Simulation summary

| formula | symmetry | functional | calculated band-gap energy [eV] | measured |
|---|---|---|---|---|
| MgCd2ZnS4 | I-42m, No. 121 | HSE | 2.91 | - |
| LaGaOS2 | Pbcm | HSE | 3.02 | band gap = 3.0 eV (diffuse reflectance) |
| Ruddlesden-Popper Ba2SnO4 | I4/mmm, No. 139 | an optimally tuned hybrid with spin-orbit coupling | 5.02 | - |
| Ca26ZnF54 | Fm-3m, No. 225 | r²SCAN | 7.20 | - |